Co4HfZrSi4 (Cmmm), -3% uniaxial strain along [010]
functional: MACE-MPA-0 (machine-learned potential)
atomic volume: 13.4 Å³/atom

MgCd2Zn3O6 (#8), under 15 GPa pressure
functional: DFT-PBEsol
atomic volume: 11.9 Å³/atom

ordered In1.5Al0.5O3 (#146)
functional: SevenNet-l3i5+D3(BJ) (machine-learned potential)
atomic volume: 11.7 Å³/atom

B1 chromium(III) nitride
functional: SevenNet-0 (machine-learned potential)
remark: not the ground state
atomic volume: 9.0 Å³/atom
experiment: volume = 8.92 Å³/atom (diffraction)